First-principles data

At the GFN1-xTB (tight binding) level, ordered WS<sub>0.5</sub>Se<sub>1.5</sub> (P3m1) (ε<sub>biax</sub> = -1.2% in the (0001) plane) (remark: doubtful: it relaxed to a cell whose proportions differ from the given one's by over 8%) shows a cell volume per atom of 17.9 A^3/atom. According to DFT-PBE, B2Nb2SO7 (Cm) (-2% biaxial strain in the (010) plane) has a cell volume per atom of 10.2 A^3/atom. At the SevenNet-l3i5 (machine-learned potential) level, Cu2Al5 (P63/mmc) shows a cell volume per atom of 15.0 A^3/atom. At the DFT-PBE level, ordered Ge<sub>0.75</sub>Si<sub>0.25</sub> (R-3m) shows a cell volume per atom of 22.8 A^3/atom. According to DFT-PBEsol, EuSnSb<sub>2</sub> (P3m1) has a cell volume per atom of 40.6 A^3/atom. At the DFT-PBEsol level, NbMoN<sub>2</sub> (P-6) (under uniaxial strain of -1.5% in the [11-20] direction) shows a cell volume per atom of 10.8 A^3/atom. According to CHGNet 0.3.0 (machine-learned potential), TiNbO<sub>4</sub> (I-4m2) has a cell volume per atom of 12.6 A^3/atom. Experiment gives unstrained MgF2 (P42/mnm) a volume of 10.88 Å³/atom (diffraction). According to DFT-PBEsol, tetragonal MgF<sub>2</sub> (ε<sub>biax</sub> = -1.2% in the (001) plane) has a cell volume per atom of 10.8 A^3/atom. According to DFT-PBEsol, ZrGe<sub>3</sub>O<sub>8</sub> (C222) (ε<sub>biax</sub> = -3% in the (100) plane) has a cell volume per atom of 11.1 A^3/atom. According to DFT-PBE, SrCd<sub>3</sub>O<sub>4</sub> (R-3m) has a cell volume per atom of 14.3 A^3/atom. According to DFT-PBE, SnSi2O6 (C2) (-2.4% biaxial strain in the (001) plane) has a cell volume per atom of 14.3 A^3/atom. According to SCAN, PbCdSe<sub>2</sub> (P4/mmm) (at 1.5 GPa) has a cell volume per atom of 25.4 A^3/atom. According to SevenNet-l3i5 (machine-learned potential), wurtzite Si<sub>0.5</sub>Ge<sub>0.5</sub> (P6<sub>3</sub>mc) has a cell volume per atom of 21.9 A^3/atom. According to MACE-MPA-0 (machine-learned potential), Sr<sub>2</sub>AlNbO<sub>6</sub> (P4/mmm) has a cell volume per atom of 12.5 A^3/atom. According to DFT-PBEsol, YScAlN<sub>3</sub> (Imm2) (under uniaxial strain of -1.2% in the [001] direction) has a cell volume per atom of 11.4 A^3/atom. In the lab, SiC (R3m) shows a volume of 10.34 Å³/atom (diffraction). According to DFT-PBEsol, 4H-SiC (P6<sub>3</sub>mc) (P63mc starting geometry (form 1)) has a cell volume per atom of 10.4 A^3/atom. Experimentally, Si3N4 (P63/m) has a volume of 10.40 Å³/atom (295 K, diffraction). According to DFT (LDA), willemite-II Si<sub>3</sub>N<sub>4</sub> (I-43d) has a cell volume per atom of 9.5 A^3/atom. At the revPBE level, GaAlAs2 (P3m1) shows a cell volume per atom of 24.2 A^3/atom. At the PBE+D3(BJ) level, CsSnBr<sub>2</sub>I (Amm2) (under uniaxial strain of -1% in the [001] direction) shows a cell volume per atom of 42.4 A^3/atom. Measurements on unstrained Fe2PO5 (I41/amd) find a volume of 11.13 Å³/atom (17 K, diffraction). At the DFT-PBEsol level, β-Fe<sub>2</sub>PO<sub>5</sub> (I4<sub>1</sub>/amd) (under uniaxial strain of +1.6% in the [001] direction) shows a cell volume per atom of 11.2 A^3/atom. At the CHGNet 0.3.0 (machine-learned potential) level, HfZrCN (R3m) (ε<sub>biax</sub> = -3.6% in the (10-10) plane) shows a cell volume per atom of 12.0 A^3/atom. According to rev-vdW-DF2, BaBrI (P3m1) has a cell volume per atom of 45.6 A^3/atom. According to r2SCAN+rVV10, ordered InTe<sub>0.5</sub>Se<sub>0.5</sub> (R3m) has a cell volume per atom of 32.7 A^3/atom. At the rev-vdW-DF2 level, ordered Sn<sub>0.5</sub>Ge<sub>0.5</sub>Se (Pmc2<sub>1</sub>) shows a cell volume per atom of 25.4 A^3/atom. According to PBE+D4, ordered Cd<sub>0.2</sub>Hg<sub>0.2</sub>Zn<sub>0.6</sub>Te (Cm) (under uniaxial strain of +2% in the [001] direction) has a cell volume per atom of 31.1 A^3/atom. According to PET-OMAD-S+D3(BJ) (machine-learned potential), ordered Mg<sub>0.875</sub>Zn<sub>0.125</sub>O (Cmmm) (under uniaxial strain of -0.75% in the [100] direction) has a cell volume per atom of 9.1 A^3/atom. According to MACE-MPA-0+D3(BJ) (machine-learned potential), ordered Sc<sub>0.6</sub>Ga<sub>0.2</sub>Al<sub>0.2</sub>N (I4mm) has a cell volume per atom of 10.5 A^3/atom. At the PET-MAD-S 1.6 (machine-learned potential) level, CuPt-ordered Ga2AsSb (R3m) shows a cell volume per atom of 25.8 A^3/atom. At the PET-OMat-S (machine-learned potential) level, LuBi<sub>2</sub>FeO<sub>6</sub> (R3) shows a cell volume per atom of 14.1 A^3/atom. At the DFT-PBEsol level, GeZnO2 (P3m1) (remark: doubtful) shows a cell volume per atom of 14.3 A^3/atom. Measurements on TiSe (P63/mmc) find a volume of 17.06 Å³/atom (diffraction). According to rev-vdW-DF2, TiSe (P6<sub>3</sub>/mmc) has a cell volume per atom of 17.0 A^3/atom. When TiO2 (P42/mnm) is measured, the volume is 10.41 Å³/atom (diffraction). At the Buckingham (force field) level, TiO<sub>2</sub>-II shows a cell volume per atom of 10.0 A^3/atom.